Simulation summary

orthorhombic HgCd3S4 (Pmn2_1)
functional: DFT-HSE06
ion-clamped dielectric constant: 5.60
n: 2.37
birefringence: 0.017
below-gap reflectance: 0.165
high-frequency polarizability α_∞: 29.1 Å³ per formula unit

monoclinic Zn2Ti3O8 (C2/m)
functional: DFT-r2SCAN
ion-clamped dielectric constant: 5.14
ionic dielectric constant: 55.8
n: 2.27
birefringence: 0.397
below-gap reflectance: 0.150
high-frequency polarizability α_∞: 20.0 Å³ per formula unit

hexagonal WSe2 (tungsten(IV) selenide) (P-6m2)
functional: r2SCAN and r2SCAN+rVV10
ion-clamped dielectric constant: 11.2
ionic dielectric constant: 0.12
n: 3.34
birefringence: 1.393
below-gap reflectance: 0.291
high-frequency polarizability α_∞: 11.8 Å³ per formula unit
experimental value: WSe2 (P63/mmc): refractive index = 4.5 (at 589 nm, only one index listed); WSe2 (layered, uniaxial, P63/mmc): size of the birefringence = 1.34 (at 1550 nm, optically negative, spectroscopic ellipsometry)

orthorhombic La4N2Te3 (Pnma)
functional: r2SCAN and r2SCAN+rVV10
ion-clamped dielectric constant: 7.96
ionic dielectric constant: 11.9
n: 2.82
birefringence: 0.105
below-gap reflectance: 0.227
high-frequency polarizability α_∞: 42.9 Å³ per formula unit

orthorhombic Na2NiVF7 (Imma)
functional: r2SCAN+U and HSE06
remark: has imaginary modes
ion-clamped dielectric constant: 2.13
n: 1.46
birefringence: 0.020
below-gap reflectance: 0.035
high-frequency polarizability α_∞: 8.98 Å³ per formula unit
wavenumber of the highest-lying longitudinal polar phonon: 636 cm⁻¹

orthorhombic BaMnS2 (Pnma)
functional: DFT-HSE06
ion-clamped dielectric constant: 5.07
n: 2.25
birefringence: 0.034
below-gap reflectance: 0.148
high-frequency polarizability α_∞: 13.7 Å³ per formula unit

tetragonal InCrSbO6 (P4_2nm)
functional: r2SCAN+U and HSE06
ion-clamped dielectric constant: 5.25
ionic dielectric constant: 18.8
n: 2.29
birefringence: 0.027
below-gap reflectance: 0.154
high-frequency polarizability α_∞: 14.2 Å³ per formula unit

Y2CuB4O10 (P21/c)
functional: r2SCAN and HSE06
ion-clamped dielectric constant: 3.46
ionic dielectric constant: 6.54
n: 1.86
birefringence: 0.051
below-gap reflectance: 0.090
high-frequency polarizability α_∞: 16.6 Å³ per formula unit

C6H4Cu2N4S2 (P21/c)
functional: r2SCAN and r2SCAN+rVV10
ion-clamped dielectric constant: 4.11
ionic dielectric constant: 0.60
n: 2.03
birefringence: 0.452
below-gap reflectance: 0.115
high-frequency polarizability α_∞: 27.9 Å³ per formula unit

monoclinic NaBS2O8 (P2/c)
functional: DFT-r2SCAN
ion-clamped dielectric constant: 2.21
ionic dielectric constant: 2.47
n: 1.49
birefringence: 0.067
below-gap reflectance: 0.038
high-frequency polarizability α_∞: 10.5 Å³ per formula unit

tetragonal Cu2RuO5 (P4mm)
functional: r2SCAN+rVV10 and HSE06
ion-clamped dielectric constant: 3.26
ionic dielectric constant: 1.31
n: 1.81
birefringence: 0.327
below-gap reflectance: 0.082
high-frequency polarizability α_∞: 14.4 Å³ per formula unit

Rb2ZnI4 (P21/m)
functional: DFT-HSE06
ion-clamped dielectric constant: 3.19
n: 1.79
birefringence: 0.022
below-gap reflectance: 0.080
high-frequency polarizability α_∞: 29.7 Å³ per formula unit

cubic perovskite neodymium aluminum oxide
functional: DFT-HSE06
ion-clamped dielectric constant: 4.19
n: 2.05
birefringence: 0.000
below-gap reflectance: 0.118
high-frequency polarizability α_∞: 6.47 Å³ per formula unit

cubic InRh5S8 (F-43m)
functional: PBEsol+U
ion-clamped dielectric constant: 16.1
ionic dielectric constant: 1.00
n: 4.02
birefringence: 0.000
below-gap reflectance: 0.362
high-frequency polarizability α_∞: 49.9 Å³ per formula unit

orthorhombic MgSn2O5 (Cmcm)
functional: DFT-r2SCAN
ion-clamped dielectric constant: 3.52
ionic dielectric constant: 5.82
n: 1.88
birefringence: 0.034
below-gap reflectance: 0.093
high-frequency polarizability α_∞: 11.3 Å³ per formula unit

triclinic Be2(BO3)(OH)·H2O (P1)
functional: r2SCAN and r2SCAN+rVV10
ion-clamped dielectric constant: 2.42
ionic dielectric constant: 2.78
n: 1.56
birefringence: 0.118
below-gap reflectance: 0.047
high-frequency polarizability α_∞: 6.80 Å³ per formula unit
experimental value: Be2(BO3)(OH)(H2O) (berborite): refractive index = 1.58 (at 589 nm)